DFT results

| Formula | Space group | Functional | Atomic volume [Å³/atom] | experimental value |
|---|---|---|---|---|
| AgCuCl2 | I-42d | PBE | 23 | - |
| YMoO4 | P-1 | r2SCANh | 13 | - |
| KCr₂F₆ | I4̄m2 | r2SCAN+U | 14 | - |
| HfW2Te4S2 | Pm | r²SCAN | 26 | - |
| MnRu₂O₆ | P3̄1m | r2SCAN+U | 11 | - |
| CsCuHfSe₃ | Cmcm | r²SCAN | 27 | - |
| Hf₂SbAs | P4̄m2 | r²SCAN | 30 | - |
| Cs₂AgNiF₆ | Cmcm | r2SCAN+U | 16 | - |
| Mg₅CdS₆ | P31m | r2SCANh | 23 | - |
| Ag₂BaSiS₄ | I4̄2m | HSE06 | 23 | - |
| LuFeO3 | Cmcm | r2SCANh | 11 | LuFeO3 (Pnma): volume = 10.94 Å³/atom (diffraction) |
| CeCo₃Al₆ | Cmcm | r²SCAN | 15 | - |
| Ca3As4 | Fdd2 | r²SCAN | 25 | - |
| NaIr₂Ge₂ | I4/mmm | r²SCAN | 18 | - |
| LiBiCr₂O₆ | R3 | r²SCAN | 10 | - |
| BaSb | C2/m | r²SCAN | 40 | - |